DFT results

compound  symmetry  case  theory  remark  result  experimental value
CdZn2In2O6  R3m, #160  +0.8% biaxial strain in the (11-20) plane  PBEsol  -  E(ε) − E(0) 0.803 meV/atom; average in-plane stress (σ_xx + σ_yy)/2 (tensile > 0) 1.361 GPa  -
Hf2Au  I4/mmm, #139  -  SCAN  -  DOS near E_F (about ±0.2 eV) 0.332 states/eV per atom; mean carrier speed at the Fermi energy 5.305 10⁵ m/s  -
FeCoNi  Amm2, #38  +3% biaxial strain in the (001) plane, other dimensions held  MACE-MPA-0 (machine-learned potential)  -  E(ε) − E(0) 23.95 meV/atom; average in-plane stress (σ_xx + σ_yy)/2 (tensile > 0) 10.45 GPa  -
tetragonal YOCl  -  -  PBEsol  -  V/N 16.4 Å3/atom  volume = 16.75 Å³/atom (diffraction)
SmFe9Cd2  P4/mbm, #127  -  PBE  -  V/N 14.9 Å3/atom  -
AgIn2  I4/mmm, #139  -  PBE  -  formation enthalpy 0.02 eV atom⁻¹  -
MnFe2Co  P2/m, #10  -2% biaxial strain in the (001) plane  PBE  -  net magnetic moment μ 1.93 μB per atom  -
WReSeTe3  P3m1, #156  -  MS2  -  DOS near E_F (about ±0.2 eV) 0.529 states/eV per atom  -
Ba3Ge2  P43212, #96  -  PBEsol  -  compression modulus 32 GPa  -
Cd5HgS6  P3m1, #156  -  PBEsol  -  V/N 24.8 Å3/atom  -
geversite (PtSb2)  -  -  PBE  -  V/N 23.4 Å3/atom  volume = 22.28 Å³/atom (diffraction)
zinc-blende GaAs  -  +1.6% uniaxial strain along [110], other dimensions held  r²SCAN0  -  calculated bandgap energy 1.72 eV  unstrained GaAs (F-43m): band gap = 1.42 eV (300 K)
HfTi3N4  Cmmm  -  GFN1-xTB (tight binding)  -  V/N 9.3 Å3/atom  -
YLuO3  P-3m1, #164  -0.5% biaxial strain in the (0001) plane  HSE06@PBE  -  calculated direct band gap 6.274 eV  -
osbornite (TiN)  -  at 12 GPa  PBEsol  -  lattice constant a 4.159 Å; ρ 5.712 g/cm³; average nearest-neighbor distance 2.080 Å; shortest N–X distance (X in the first shell) 2.080 Å; longest N–X distance (X = first-shell neighbor) 2.080 Å; volumetric strain -3.615 %  TiN (face-centred cubic, Fm-3m) at ambient pressure: density = 5.43 g/cm³; TiN (rock salt (B1), Fm-3m) at ambient pressure: a = 4.234 Å (powder, X-ray diffraction)
Ca2SnTiO6  P4/mmm  -  PBEsol  -  ρ 4.662 g/cm³; average nearest-neighbor distance 2.092 Å; lattice constant a 3.944 Å; lattice parameter c 7.849 Å; mean distance between the calcium site and the 12 closest atoms 2.785 Å  -
CdZn2O3  C2, #5  -  PBEsol  doubtful: the gap is so narrow that the bands may be crossed or inverted  calculated bandgap energy 0.09 eV  -
TiVCo2Si2  Pmn21, #31  +1.5% biaxial strain in the (001) plane, other dimensions held  PBE  -  average nearest-neighbor distance 2.382 Å; shortest V–X distance (X in the first shell) 2.576 Å; longest V–X distance (X = first-shell neighbor) 2.891 Å  -
ilmenite-type MnTiO3  -  -3% biaxial strain in the (0001) plane  r2SCAN  -  V/N 10.4 Å3/atom  unstrained MnTiO3 (R-3): volume = 10.89 Å³/atom (diffraction)
TaVO5  I4mm, #107  at 2 GPa  PET-MAD-S 1.6+D3(BJ) (machine-learned potential)  -  V/N 16.6 Å3/atom  TaVO5 (Pnma) at ambient pressure: volume = 16.19 Å³/atom (diffraction)
Nb5O12  C2, #5  +1.6% biaxial strain in the (100) plane  optB88-vdW  doubtful: the average over energy may be far from the value at the Fermi level itself, and can even change the other way  DOS near E_F (about ±0.4 eV) 0.264 states/eV per atom  -
In4TeSeS2  P3m1, #156  -  PBE0  -  calculated bandgap energy 1.47 eV  -
WO2  -  isolated sheet  PBE  -  frequency of the lowest Γ-point optical mode (negative values denote imaginary frequencies) 472.2 cm^-1  -
HgMg2SeTe2  Imm2, #44  -  PET-MAD-S 1.6+D3(BJ) (machine-learned potential)  -  frequency of the lowest Γ-point optical mode (negative values denote imaginary frequencies) 24.33 cm^-1  -
PbSnZr2O6  P4/mmm, #123  -  optB88-vdW  -  calculated direct band gap 2.135 eV  -
AuPb4  Ccce  +5.4% shear strain between [100] and [001]  PBEsol  -  calculated bandgap energy 0.00 eV  -
PbTiO2Se  P4/mmm, #123  -  LDA  -  frequency of the lowest Γ-point optical mode (negative values denote imaginary frequencies) -300.7 cm^-1  -
Y2GaAlN4  Imma  Imma order with 46% unlike pairs  TPSS  doubtful: it includes the strain energy of another functional's geometry  ΔE relative to the P2/m configuration 7.847 meV/atom  -
NaCl-type YBi  -  -  AM05  -  DOS near E_F (about ±0.2 eV) 0.154 states/eV per atom; mean carrier speed at the Fermi energy 7.489 10⁵ m/s  -
CaCu5-type LaCo5  -  -  rev-vdW-DF2  -  net magnetic moment μ 1.11 μB per atom  saturation moment per atom = 1.18 μB (CaCu5 type)
Sc2In2AlN5  R3m, #160  +1.6% biaxial strain in the (0001) plane, other dimensions held  PBEsol  -  directionally averaged hole effective mass (harmonic mean) 0.607 m_0; E(ε) − E(0) 8.514 meV/atom; average in-plane stress (σ_xx + σ_yy)/2 (tensile > 0) 7.666 GPa  -
Si2C  P3m1  at 4 GPa  MEAM (force field)  -  V/N 12.4 Å3/atom  -